Computed values

| Compound | Space group | System | Functional | Remark | Result | measured |
|---|---|---|---|---|---|---|
| C7F9N | Fdd2 | - | rVV10 | - | calculated lowest direct band-gap energy E_dir 4.411 eV | - |
| In2HgCu2Se5 | Cm | - | HSE06 | - | calculated lowest direct band-gap energy E_dir 0.401 eV | - |
| lutetium oxide | Cmcm | -3% biaxial strain in (010), no Poisson relaxation | HSE06 | - | calculated lowest direct band-gap energy E_dir 4.144 eV; median of the energy distribution of optical transitions 11.34 eV | unstrained Lu2O3 (Ia-3): band gap = 5.5 eV (optical edge) |
| KNaCdSnS4 | I-4 | +0.75% shear strain between [100] and [001] | HSE06 | - | calculated lowest direct band-gap energy E_dir 3.107 eV; hole effective mass (harmonic mean over directions) 0.976 m_e; elastic strain energy -0.736 meV per atom; shear stress 0.117 GPa | - |
| C4H5NO4Se | P-1 | +2.4% uniaxial strain parallel to [010] | HSE06+D3(BJ) | - | calculated lowest direct band-gap energy E_dir 4.772 eV | - |
| sulfur dioxide | Aea2 | pressure: 0.5 GPa | GW (G0W0 from r2SCAN) | - | calculated lowest direct band-gap energy E_dir 7.413 eV | - |
| C4H16Cl6N2Pt | Immm | at 4 GPa | r2SCAN+rVV10 | - | calculated lowest direct band-gap energy E_dir 2.338 eV | - |
| Ag2ScNaCl6 | R3 | pressure: 6 GPa | RS-DDH | - | calculated lowest direct band-gap energy E_dir 4.949 eV | - |
| ZnHg5Se5Te | P3 | +3% biaxial strain in (0001), no Poisson relaxation | r2SCAN50 | - | calculated lowest direct band-gap energy E_dir 2.287 eV | - |
| SnZn2Se4 | I-42m | - | MS1 | - | calculated lowest direct band-gap energy E_dir 1.424 eV | - |
| CuTlSe | P63/mmc | - | HSE12 | - | calculated lowest direct band-gap energy E_dir 1.203 eV; median of the energy distribution of optical transitions 4.304 eV | - |
| PbZrO3 | Pbam | +3% biaxial strain in the (001) plane, other dimensions held | HSE06 | - | calculated lowest direct band-gap energy E_dir 4.009 eV; hole effective mass (harmonic mean over directions) 0.643 m_e; elastic strain energy 14.60 meV per atom; average in-plane stress (tensile positive) 5.152 GPa | - |
| SnHf2S4Se2 | P3m1 | (0001)-plane biaxial strain: +0.75% | r2SCANh | - | calculated lowest direct band-gap energy E_dir 2.236 eV; median of the energy distribution of optical transitions 5.808 eV | - |
| TiW2S8 | P-3m1 | - | HSE06+D3(BJ) | - | calculated lowest direct band-gap energy E_dir 0.793 eV | - |
| WO3 | P-421m | - | HSE06 | - | calculated lowest direct band-gap energy E_dir 2.451 eV | WO3 (P21/c): smallest direct gap = 3.5 eV (direct optical gap, photoelectrochemical) |
| AlCdCuSe3 | Cm | - | HSE06 | - | calculated lowest direct band-gap energy E_dir 1.384 eV | - |
| GeAs4S7 | P-3m1 | at the lattice parameters of GeSb4S7 | vdW-DF3-opt1 | doubtful: the gap is so narrow that the bands may be crossed or inverted | calculated lowest direct band-gap energy E_dir 0.570 eV | - |
| CsBi4Te6 | C2/m | -1% biaxial strain in the (100) plane | r2SCAN | - | calculated lowest direct band-gap energy E_dir 0.602 eV | unstrained CsBi4Te6 (C2/m): band gap = 0.1 eV (approximate value) |
| CdAuAgO2 | C2/c | - | HSE06 | - | calculated lowest direct band-gap energy E_dir 1.056 eV | - |
| rock-salt KBr | Fm-3m | -3% uniaxial strain along [111] | AM05 | - | calculated lowest direct band-gap energy E_dir 4.498 eV | unstrained KBr (Fm-3m): band gap = 7.4 eV |
| AlGa3PAs3 | Pmm2 | - | HSE06 | - | calculated lowest direct band-gap energy E_dir 1.811 eV | - |
| tellurium dioxide | C2/c | [100], [010] shear strain component = +1.5% | DD-r2SCANH | - | calculated lowest direct band-gap energy E_dir 5.591 eV | unstrained TeO2 (alpha-TeO2 (paratellurite), P41212): smallest direct gap = 3.79 eV (powder, diffuse reflectance spectroscopy) |
| CdBH5 | C2/c | - | DD-PBE0 | - | calculated lowest direct band-gap energy E_dir 4.369 eV | - |
| SnBa2TeS6 | Pmn21 | - | HSE06 | - | calculated lowest direct band-gap energy E_dir 1.511 eV | - |
| AgBi3S5 | C2/m | +1.5% biaxial strain in the (100) plane | HSE06 | - | calculated lowest direct band-gap energy E_dir 1.131 eV | unstrained AgBi3S5 (C2/m): band gap = 0.6 eV (polycrystal, 295 K, diffuse reflectance absorption edge) |
| Zn3Mg2SSe4 | R3m | +3% biaxial strain in (10-10), no Poisson relaxation | HSE06 | - | calculated lowest direct band-gap energy E_dir 2.347 eV | - |
| C8H10 | Pbca | - | HSEsol | - | calculated lowest direct band-gap energy E_dir 6.988 eV | - |
| TiHf2S4Se2 | P3m1 | - | rev-vdW-DF2 | doubtful: the gap is so narrow that the bands may be crossed or inverted | calculated lowest direct band-gap energy E_dir 0.063 eV | - |
| SnSi3O8 | Immm | - | HSE06@PBE | - | calculated lowest direct band-gap energy E_dir 5.700 eV | - |
| LaSeBr | Pnma | - | HSE06 | - | calculated lowest direct band-gap energy E_dir 2.282 eV | - |
| LuTaO4 | Cmc21 | +1% uniaxial strain along [001] | HSE06 | - | calculated lowest direct band-gap energy E_dir 5.346 eV | - |
| Pb2BiNaO6 | P4mm | - | PBEsol | - | calculated lowest direct band-gap energy E_dir 0.779 eV | - |